First-principles data

Within DFT-PBEsol, CaNbO3 (Pnma) is found to have a bulk modulus of 176 GPa. Within DFT (r2SCAN), cadmium aluminum selenide (Fd-3m, cubic) is found to have a bulk modulus of 71 GPa. When CdAl2Se4 (I-4) is measured, the bulk modulus is 52.1 GPa (at room temperature, by high-pressure x-ray diffraction).